First-principles data

## InAl2N3 (indium aluminum nitride) (I-4m2, #119)
GGA-PBEsol results
remark: without LO-TO splitting
highest zone-center phonon: 714 cm-1

## half-Heusler NiZrGe, (001) biaxial strain, ε = -1.5%
GGA-PBEsol results
remark: without LO-TO splitting
highest zone-center phonon: 263 cm-1

## WHf3Te8 (P-6m2)
r²SCAN+rVV10 results
remark: without LO-TO splitting
highest zone-center phonon: 205 cm-1

## AlGaSSe2 (Cc, #9), (001) biaxial strain, ε = -4.5%
GGA-PBEsol results
remark: without LO-TO splitting
highest zone-center phonon: 487 cm-1

## tetragonal copper cadmium germanium selenide, uniaxial strain ε = +1.6% along [100]
PET-OMat-S+D3(BJ) (machine-learned potential) results
remark: without LO-TO splitting
highest zone-center phonon: 265 cm-1
measured: unstrained Cu2CdGeSe4 (Pmn21): highest zone-centre phonon = 277 cm⁻¹ (powder, 295 K, micro-Raman)

## CsKOsO4 (I-4)
HISS+SOC results
remark: without LO-TO splitting
highest zone-center phonon: 955 cm-1

## MgLaNi2Bi2 intermetallic (P-3m1, #164)
GGA-PBEsol results
remark: without LO-TO splitting
highest zone-center phonon: 229 cm-1

## Zr3SiSe (Cmcm, #63), (001) biaxial strain, ε = +2.4%
HSE results
remark: without LO-TO splitting
highest zone-center phonon: 352 cm-1

## CsCdBi (P4/nmm)
PET-MAD-S 1.6 (machine-learned potential) results
remark: without LO-TO splitting
highest zone-center phonon: 118 cm-1

## Ba2CrSbO6 (Fm-3m)
PBE0 results
remark: without LO-TO splitting
highest zone-center phonon: 766 cm-1

## MgZrCo intermetallic (Cmcm, #63), pressure: 3 GPa
GGA-PBEsol results
remark: without LO-TO splitting
highest zone-center phonon: 298 cm-1

## AlGa3NAs3 (Pm, #6)
MACE-MPA-0+D3(BJ) (machine-learned potential) results
remark: without LO-TO splitting
highest zone-center phonon: 443 cm-1